Simulation summary

[DFT (r2SCAN)] MnCo3Ga4 in P4/mmm, Fe substituting for Co (8-fold site), 1 in 12 (remark: doubtful): lattice constant a = 2.875 Å, lattice constant c = 11.84 Å, mean distance from the doped site to its 8 nearest neighbours = 2.480 Å, change in volume per atom = 0.352 %
[DFT (r2SCAN)] SrTiO3 in P21/m: lattice constant a = 5.824 Å, lattice constant b = 3.869 Å, lattice constant c = 7.847 Å, density = 3.710 g/cm³, mean distance to the nearest neighbour = 1.956 Å, β of the conventional cell = 111.7 ° [expt.: SrTiO3 (isometric, Pm-3m): density 5.13 g/cm³ (single crystal)]
[hybrid DFT (HSE06)] SnF3 (tin fluoride) in Fm-3m, #225: lattice constant a = 6.180 Å, lattice constant c = 8.741 Å, density = 3.496 g/cm³, mean distance to the nearest neighbour = 2.032 Å, mean distance from Sn to its 6 nearest neighbours = 2.185 Å [expt.: a = 8.321 Å (γ, ordered ReO3 type, 497 K, neutron powder diffraction)]
[DFT (r2SCAN)] intermetallic La2Pd6Sn in P-3, #147: lattice constant a = 5.802 Å, lattice constant c = 6.180 Å
[DFT (r2SCAN)] intermetallic SrZn3 in C2/m, #12, Al substitutional on Zn (Al_Zn) (site 3 of 3), 1 in 27: lattice constant a = 9.820 Å, lattice constant b = 5.645 Å, lattice constant c = 9.375 Å, mean distance from the doped site to its 7 nearest neighbours = 2.780 Å, change in volume per atom = 0.185 %
[hybrid DFT (HSE06)] ordered NaCl0.8Br0.2 in C2/m, #12: lattice constant a = 13.42 Å, lattice constant b = 4.046 Å, lattice constant c = 9.918 Å, density = 2.385 g/cm³, mean distance to the nearest neighbour = 2.816 Å, β of the conventional cell = 119.5 °
[DFT (r2SCAN)] PtGaGe (platinum gallium germanide) in F-43m, #216: lattice constant a = 5.969 Å
[DFT (r2SCAN)] Sc3InC (scandium indium carbide) in R-3m, #166, Tl substitutional on In (Tl_In), 1 in 7: lattice constant a = 6.423 Å, lattice constant c = 7.868 Å, mean distance from the doped site to its 12 nearest neighbours = 3.211 Å, change in volume per atom = -0.055 %
[DFT (r2SCAN)] Ca3Al2As4 (calcium aluminum arsenide) in C2/c, #15, Sn substitutional on Al (Sn_Al), 1 in 8: lattice constant a = 13.01 Å, lattice constant b = 10.20 Å, lattice constant c = 6.686 Å, mean distance from the doped site to its 4 nearest neighbours = 2.674 Å, change in volume per atom = 1.854 %
[DFT (r2SCAN)] Sc3Zn2In in P4/mmm, Nb substituting for Sc (8-fold site), 1 in 12: lattice constant a = 3.341 Å, lattice constant c = 10.44 Å, mean distance from the doped site to its 8 nearest neighbours = 2.808 Å, change in volume per atom = -1.536 %
[DFT (r2SCAN)] Ag4CdGe2S7 in Cc, #9: lattice constant a = 17.57 Å, lattice constant b = 6.835 Å, lattice constant c = 10.59 Å, β of the conventional cell = 93.34 ° [expt.: a = 17.436, b = 6.833, c = 10.535 Å (on the paper's own axes)]
[DFT (r2SCAN)] BaBiO6SbSr in R3, #146: lattice constant a = 6.050 Å, lattice constant c = 14.47 Å
[DFT (r2SCAN)] intermetallic Sc3ZrCo8 in R3m, #160: lattice constant a = 4.804 Å, lattice constant c = 23.52 Å
[DFT (r2SCAN)] As3Ga3InP in Amm2, #38: lattice constant a = 4.044 Å, lattice constant b = 8.108 Å, lattice constant c = 11.47 Å
[DFT (r2SCAN)] Fe2AlGe (iron aluminum germanide) in Pm-3m, #221: lattice constant a = 5.674 Å
[DFT (r2SCAN)] lithium niobate-type zinc metagermanate, Fe substitutional on Zn (Fe_Zn), 1 in 8: lattice constant a = 5.025 Å, lattice constant c = 13.07 Å, mean distance from the doped site to its 3 nearest neighbours = 2.008 Å, change in volume per atom = 0.513 %